Simulation summary

With DFT-r2SCAN, we obtain for monoclinic LaCoO(BO3) in Pm, #6 a volume of 12.1 Å³/atom.
With DFT-r2SCAN, we obtain for tetragonal Y2Mn2GaSi in P4mm, #99 a computed band gap of 0.00 eV.
With DFT-r2SCAN, we obtain for tetragonal BaLaFe2O5 in P4/mmm, #123 a largest atomic moment of 3.57 μB, a magnetisation of 0.00 T and a lead of parallel spins over the best other order of -182 meV per magnetic atom.
Calculations on orthorhombic BaMn2O3 in Immm, #71 with DFT-r2SCAN yield a largest atomic moment of 3.91 μB, a magnetisation of 0.00 T and a lead of parallel spins over the best other order of -130 meV per magnetic atom. Experimentally, it has an ordered moment of 4.7 μB (for Mn, roughly, at 3 K, by neutron diffraction, on a powder).
With PBE+U, we obtain for tetragonal MnO in P4_2/mnm, #136 a computed least direct gap of 1.14 eV.
Calculations on monoclinic Mg4NCl5 in C2/c, #15 with r²SCAN+U yield a volume of 18.6 Å³/atom.
With r²SCAN+rVV10, we obtain for tetragonal Ca9Sb4As2O2 in I4/m, #87 a density of 3.91 g/cm³, an energy above competing phases of 72 meV/atom and a cohesive energy of 4.18 eV/atom.
Calculations on tetragonal YMnSi in P4/nmm, #129 with DFT-r2SCAN yield a density of 4.93 g/cm³, an energy above competing phases of -22 meV/atom, a cohesive energy of 4.68 eV/atom and a states at Fermi level of 0.38 per eV per atom.
With DFT-r2SCAN, we obtain for Mn2NiTe in Cmme an energy of formation of -0.29 eV/atom.
With DFT-r2SCAN, we obtain for monoclinic Li2HfO3 in C2/m, #12 a volume of 10.1 Å³/atom.
With DFT-r2SCAN, we obtain for MnCo4SiB2 in I4/mcm a volume of 9.6 Å³/atom.
Calculations on tetragonal BaFeN2 in I-42d, #122 with DFT-r2SCAN yield a volume of 15.1 Å³/atom.
Calculations on B2 ZrOs with DFT-r2SCAN yield a net moment of 0.00 μB/atom.
With r²SCAN+U, we obtain for tetragonal RbFe2F6 in P4_2/mmc, #131 a density of 3.91 g/cm³ and an energy above competing phases of 25 meV/atom.
With DFT-r2SCAN, we obtain for tetragonal MnCoB in P4/mbm, #127 a volume of 9.4 Å³/atom.
Calculations on cubic MnP in Fm-3m, #225 with DFT-r2SCAN (remark: the magnetic order is undecided) yield a net moment of 1.94 μB/atom. In experiments on MnP (Pnma), the saturation moment per atom is 0.645 μB (0 K).
With r²SCAN+U, we obtain for tetragonal Ba2FeF6 in I4/mmm, #139 an energy of formation of -3.64 eV/atom.
Calculations on K2NiF4-type Sr2MnO4 with DFT-r2SCAN yield a largest atomic moment of 2.43 μB, a magnetisation of 0.00 T and a lead of parallel spins over the best other order of -70 meV per magnetic atom. In experiments on Sr2MnO4 (I4/mmm), the ordered moment is 2.42 μB (K2NiF4 type, for Mn, along c, neutron diffraction).
With r²SCAN+U, we obtain for hexagonal CrVO3 in P6_3/mmc, #194 a strain at the best match to SrTiO3(111) that keeps its symmetry of 0.4 %.
Calculations on tetragonal BaLa2ZnO5 in I4/mcm, #140 with DFT-r2SCAN yield a volume of 15.3 Å³/atom. In the lab, it shows a volume of 15.38 Å³/atom (diffraction).
With DFT-r2SCAN, we obtain for MnAl in Pnma a smallest cell that fits Si(111) within 2% of 193 Å² and a strain at the best simple match to Si(111) of 7.4 %.
Calculations on CsCl-type VMn with DFT-r2SCAN yield a density of 6.68 g/cm³, an energy above competing phases of -57 meV/atom, a cohesive energy of 4.17 eV/atom and a states at Fermi level of 0.62 per eV per atom.
With DFT-r2SCAN, we obtain for scheelite SrWO4 an energy of formation of -2.89 eV/atom. In experiments on it, the formation enthalpy is -393 kcal/mol (298 K).
With DFT-r2SCAN, we obtain for tetragonal Be5Mn2Cr2S9 in I-4m2, #119 a computed least direct gap of 1.91 eV.